Simulation summary

NdKO2 in R-3m by HSE06 hybrid DFT → volume per atom 17.8 A^3/atom
NiSnTeO6 in P-31c by r²SCAN+U → volume per atom 11.0 A^3/atom
CaSn(BO3)2 in R-3 by r²SCAN+U → volume per atom 11.0 A^3/atom; vs experiment: volume 10.96 Å³/atom (diffraction)
BiAuNa2 in Cmcm by r2SCAN meta-GGA → volume per atom 26.5 A^3/atom
Sn8O40TeS7 in C2 by r²SCANh → volume per atom 13.4 A^3/atom
ZnBa2TeO6 in Fm-3m by r2SCAN meta-GGA → volume per atom 13.5 A^3/atom
Al3Fe4 in R-3m, spin-paired calculation by r2SCAN meta-GGA → volume per atom 11.3 A^3/atom
Cr3Mg2O8 in P6_3mc by r²SCAN+U → volume per atom 10.4 A^3/atom
Nb4PbSr23O32 in Cm by r2SCAN meta-GGA → volume per atom 17.4 A^3/atom
LiAg7P8O28 in C2 by r2SCAN meta-GGA → volume per atom 12.4 A^3/atom
BiAcLi in P-6m2 by r²SCAN+rVV10 → volume per atom 29.7 A^3/atom
Au5Co4 in I4/mmm by r2SCAN meta-GGA → volume per atom 15.0 A^3/atom
Mg4MnO5 in Immm by HSE06 hybrid DFT → volume per atom 9.6 A^3/atom
NiTiF6 in R-3 by r²SCAN+rVV10 → volume per atom 11.9 A^3/atom
Cd2MgTe2S in Cmc2_1 by r²SCAN+rVV10 → volume per atom 30.3 A^3/atom
Zr2ScSb in I-4 by r²SCAN+rVV10 → volume per atom 23.1 A^3/atom
Y2OBr2 in C2/m by r²SCAN+rVV10 → volume per atom 25.4 A^3/atom
rocksalt SrPo by r²SCAN+rVV10 → volume per atom 39.5 A^3/atom; vs experiment: volume 39.23 Å³/atom (diffraction)
Al7ZrTa16O48 in Fmmm by r2SCAN meta-GGA → volume per atom 10.9 A^3/atom
ZrCuRbTe3 in P2_1/m by r²SCAN+rVV10 → volume per atom 31.6 A^3/atom
Al3Cu2Ca in P6/mmm by r2SCAN meta-GGA → volume per atom 16.9 A^3/atom
Al2GeS in P-4m2 by r2SCAN meta-GGA → volume per atom 21.9 A^3/atom
Mn4OF6 in P4_2/nmc by r²SCAN+U → volume per atom 12.0 A^3/atom
ScZn2SbO6 in R3 by r2SCAN meta-GGA → volume per atom 11.1 A^3/atom
Al3Pd4Mn in R-3m by r2SCAN meta-GGA → volume per atom 14.4 A^3/atom
K2In2B2P4O18H2 in P-1 by r2SCAN meta-GGA → volume per atom 12.0 A^3/atom
ordered CdTe0.75Se0.25 in P-43m by r²SCAN+rVV10 → volume per atom 33.0 A^3/atom
Ag3Mg5La2 in Cmc2_1 by r²SCAN+rVV10 → volume per atom 23.7 A^3/atom
NaTlTi4P6O24 in R-3 by HSE06 hybrid DFT → volume per atom 12.9 A^3/atom
MnP-type IrSi in Pnma by r²SCAN+rVV10 → volume per atom 14.0 A^3/atom; vs experiment: volume 13.99 Å³/atom (diffraction)
CaAg8Cd3Zn12Ga8S32 in P1 by r²SCANh → volume per atom 21.4 A^3/atom
InCdPSe in R3m by r2SCAN meta-GGA → volume per atom 27.1 A^3/atom